orthorhombic ordered Hg0.2Zn0.8Se0.8Te0.2 (Imm2, no. 44), (100) facet, 8.4-Å-thick slab by AM05 -> ionization potential 5.45 eV
vacancy-ordered double perovskite cesium hexachlorostannate (Fm-3m, no. 225), (111) facet, 17.9-Å-thick slab by HSE06@PBE -> ionization potential 7.79 eV
silver chloride, film with its surfaces parallel to the (001) planes, roughly 11 Å in thickness, outermost Ag sites occupied by Cu by HSE06 -> ionization potential 6.51 eV
orthorhombic CN4Si2 (Aea2, no. 41), (100) facet, 5.5-Å-thick slab by PBE -> ionization potential 6.41 eV
trigonal ordered Cd0.5Zn0.5Se (P3m1, no. 156), (11-20) facet, 4.1-Å-thick slab by LDA -> ionization potential 6.13 eV
Sc4InN5 (I4/mmm), (110) surface, 4.5 Å film by PBEsol -> ionization potential 3.75 eV
Ga2AsSb (R3m), (11-20) surface, 6.3 Å film by PBEsol -> ionization potential 4.81 eV
rhombohedral SSb2SeTe (R3m, no. 160), two-dimensional crystal, 3 monolayers by r2SCAN+rVV10 (remark: doubtful) -> ionization potential 5.74 eV
tetragonal ordered Sc0.5Al0.5N (P4/mmm, no. 123), (110) facet, 19.3-Å-thick slab by LDA -> ionization potential 3.92 eV
Ba2Ag2PBi (P-6m2), (11-20) surface, 4.7 Å film by r2SCAN+D3(BJ) -> ionization potential 3.44 eV
tetragonal AuPS4 (I-4, no. 82), (100) facet, 9.8-Å-thick slab by r2SCAN -> ionization potential 6.14 eV
rhombohedral IPZn2 (R3m, no. 160), two-dimensional crystal, 3 monolayers by PBE+D3(BJ) (remark: doubtful) -> ionization potential 4.43 eV
tetragonal BrCl5Cs2Sn (I4mm, no. 107), (100) facet, 11.1-Å-thick slab by PBEsol -> ionization potential 6.99 eV
rutile tin dioxide (P4_2/mnm, no. 136), (001) facet, 8.0-Å-thick slab by PBEsol -> ionization potential 6.47 eV; vs lab value: SnO2 (rutile, P42/mnm): ionisation energy 8.5 eV
monoclinic SSeSn (P2_1/m, no. 11), two-dimensional crystal, 1-layer-thick film by revPBE+D3(BJ) -> ionization potential 6.04 eV
monoclinic ordered Hf0.5Ti0.5S2 (P2/m, no. 10), two-dimensional crystal, 1-layer-thick film by LDA -> ionization potential 6.17 eV